Simulation summary

Calculations on tetragonal CuO (P4_2/mmc) (uniaxial strain ε = +1.5% along [001]) with DFT (PBE) yield a volume of 11 Å³ per atom. When unstrained CuO (C2/c) is measured, the volume is 9.85 Å³/atom (diffraction).
Calculations on rhombohedral Cr7W6 (R-3m) (ε_biax = -1.5% in the (0001) plane) with DFT (PBE) yield a volume of 14 Å³ per atom.
With GFN1-xTB (tight binding), we obtain for orthorhombic GeSi11 (Pmm2) (uniaxial strain ε = +2% along [010]) a volume of 22 Å³ per atom.
Calculations on orthorhombic Fe2Ga10HfSr (Pmmm) with MACE-MPA-0 (machine-learned potential) yield a volume of 17 Å³ per atom.
With PW91, we obtain for tetragonal BaN2Na4 (I4_1/amd) (6 GPa) a volume of 19 Å³ per atom.
With PET-OMat-S (machine-learned potential), we obtain for tetragonal BrCl2Cs3IK (P4/mmm) a volume of 48 Å³ per atom.
With DFT-LDA, we obtain for monoclinic Hg5Se2Te3 (C2) (ε_biax = -1.5% in the (001) plane) a volume of 30 Å³ per atom.
With DFT (PBEsol), we obtain for MoB2 (P63/mmc) a volume of 9 Å³ per atom. As measured, MoB2 (P6/mmm) has a volume of 8.14 Å³/atom (diffraction).
With DFT (PBEsol), we obtain for InNiPdSn (P3m1) a volume of 20 Å³ per atom.
Calculations on colquiriite-type CaCrF6Li with PBE+U yield a volume of 13 Å³ per atom.
Calculations on antifluorite Rb2S with AM05 yield a volume of 40 Å³ per atom. In the lab, it shows a volume of 37.31 Å³/atom (diffraction).
With DFT (PBEsol), we obtain for SnGe (F-43m) a volume of 29 Å³ per atom.
With r2SCAN meta-GGA, we obtain for orthorhombic Ge4Ni3Pt (Pmc2_1) a volume of 14 Å³ per atom.
With vdW-DF-cx, we obtain for ZrVSiGe (Pmm2) a volume of 16 Å³ per atom.
With DFT (PBEsol), we obtain for orthorhombic FeSb2Sc3Y3 (Amm2) (uniaxial strain ε = +1% along [010]) a volume of 24 Å³ per atom.
Calculations on Ta3NbC4 (Pmm2) (+1% uniaxial strain along [001]) with PET-MAD-S 1.6 (machine-learned potential) yield a volume of 12 Å³ per atom.